r2SCAN meta-GGA predicts that ScNi4Au (F-43m) (remark: the magnetic order is undecided) has a largest atom-resolved magnetic moment of 0.38 μ_B, a μ_0M of 0.19 T, a magnitude of the spin polarization at the Fermi level of 61 % and a magnetic energy difference ΔE = E_other − E_FM (lowest-energy other order) of 2 meV per magnetic atom.

r2SCANh gives Mo9O26 (P2/c) an atomic volume of 14.2 Å^3/atom. As measured, it has a volume of 13.86 Å³/atom (diffraction).

r2SCAN meta-GGA gives the (01-12) surface of delafossite CuInO2 (R-3m) an energy of adsorption of H2O at a metal or metalloid ion site of -0.75 eV, an energy of adsorption of NH3 at a metal or metalloid ion site of -0.95 eV and a relative energy of adsorption ΔE_ad(H2O) − ΔE_ad(NH3) at a surface metal or metalloid ion of 0.20 eV.

r2SCAN+rVV10 predicts that Y3SbTe2 (Immm) has a ΔE_f of -1.54 eV atom⁻¹.

HSE06 hybrid DFT predicts that KLaSiS4 (P21) has a ΔE_f of -1.64 eV atom⁻¹.

r2SCAN meta-GGA gives Ba3Ti2O6 (I4/mmm) an atomic volume of 15.7 Å^3/atom.

r2SCAN meta-GGA predicts that the (010) surface of Pd6S (P21/c) has a work function φ of 5.26 eV.

r2SCAN+rVV10 predicts that CsHgBrCl2 (P4/mmm) has a shear modulus of 13 GPa and a Young's modulus E of 35 GPa.

HSE06 hybrid DFT predicts that Ag2Ga2SeS3 (C2) has a calculated smallest direct gap of 2.03 eV.

r2SCAN meta-GGA gives a V(Th) (q = 0) center in Th2Rh2Hg (P4/mbm) (in the thorium-rich limit) a ΔE_f of 3.95 eV.

DFT (PBEsol) gives Zr2AlN MAX phase a magnetic moment of 0.00 μ_B/atom.

r2SCAN meta-GGA gives Co16Ru47Ge (Cm) (remark: the magnetic order is undecided) a largest atom-resolved magnetic moment of 1.38 μ_B, a μ_0M of 0.00 T and a magnitude of the spin polarization at the Fermi level of 0.00 %.

r2SCAN meta-GGA predicts that DyNbO4 (C2/c) has a shear modulus of 65 GPa and a Young's modulus E of 170 GPa.

r2SCAN meta-GGA gives BaSiP2 (I-42d) an atomic volume of 24.7 Å^3/atom.

DFT-LDA predicts that a C40 NbSi2(10-12) slab (P6222) has a surface energy γ of 2.53 J/m^2.

r2SCAN meta-GGA gives Tl2Cu2SnTe4 (Ibam) a ΔE_f of -0.21 eV atom⁻¹.

r2SCAN meta-GGA gives NiPdSi (P-62m) an atomic volume of 12.4 Å^3/atom.

r2SCAN+rVV10 predicts that the (331) surface of Pt (Fm-3m) has a surface energy γ of 2.35 J/m^2. When Pt (Fm-3m) is measured, the mean surface energy is 2.28 J/m² (at the melting point).

r2SCAN meta-GGA gives RbYS2 (R-3m) a magnetic moment of 0.00 μ_B/atom.

HSE06+D3 gives Bi4As2Se3 (P-3m1) a calculated E_gap of 0.00 eV.

RPBE gives the (111) surface of Ag7Cd (Fm-3m) (remark: relaxed again to a volume 8% larger than its try's) a S adsorption energy (RPBE) of -0.327 eV.

r2SCAN meta-GGA gives Mg8In7RuF40 (C2) (remark: the magnetic order is undecided) a largest atom-resolved magnetic moment of 1.88 μ_B, a μ_0M of 0.05 T and a magnetic energy difference ΔE = E_other − E_FM (lowest-energy other order) of 0.0 meV per magnetic atom.

r2SCAN+U predicts that Sr8Y3Cu8FeNb4O32 (Imm2) has a crystallographic density D_x of 5.82 g/cm^3 and a signed distance to the hull of all other phases (positive above) of 38 meV atom⁻¹.

r2SCAN+rVV10 gives Cs2In7Sb (P-4m2) an equilibrium crystal shape (ECS) elongation of 1.1, a flatness of the Wulff construction of 1, a percentage of total facet area from the dominant form in the equilibrium morphology of 42 %, a mean surface energy of the equilibrium morphology of 0.51 J/m^2, a formation energy of a 5 nm nanoparticle of -0.128 eV atom⁻¹ and a Wulff shape sphericity Ψ of 0.96.

r2SCAN+rVV10 gives CrZn16Sn15Sb16As16 (P1) a magnetic moment of 0.00 μ_B/atom.

HSE06 hybrid DFT predicts that MgP2O6 (C2/c) has a calculated E_gap of 7.89 eV.

r2SCAN meta-GGA predicts that Pd5Se (C2/m) has an atomic volume of 15.4 Å^3/atom.

HSE06 hybrid DFT predicts that Ba18Sr35SnO54 (P1) has a calculated E_gap of 2.63 eV.

an estimate of Ce³⁺'s light (r2SCAN+U ΔSCF and a learned potential's force constants) gives Cs2CaF4 (I4/mmm) an estimated Ce³⁺ Stokes shift of 0.26 eV and an estimated FWHM of each of the two Ce³⁺ emission bands at 300 K of 206 meV.

r2SCAN meta-GGA gives SrZrO3 (Pnma) (remark: no self-trapped carrier was found) an electron self-trapping energy of 0.00 eV and a small electron polaron binding energy on a metal or metalloid site of 0.00 eV.

a learned potential, on slabs that it relaxed and DFT didn't predicts that GaAl(PO4)2 (P3221) has a ⟨γ⟩_Wulff (MLIP-relaxed slabs, not DFT-relaxed) of 1.02 J/m^2, a relative area of the predominant {hkl} family on the equilibrium crystal shape (ECS), from MLIP-optimized slabs without DFT reoptimization of 92 %, an equilibrium crystal shape (ECS) flatness (slabs relaxed by ML potential, not DFT) of 1.08, an elongation of the equilibrium crystal shape from slabs relaxed with a machine-learned potential rather than DFT of 1 and a Wulff shape sphericity (MLIP-relaxed slabs, no DFT relaxation) of 0.84.

r2SCAN, against HSE06's band edges gives a Pd(i) center in Cu2CdGeSeS3 (Cm) a defect donor level below the conduction band edge of 1.25 eV and a distance of the deepest charge transition level from the closer band edge of 0.16 eV.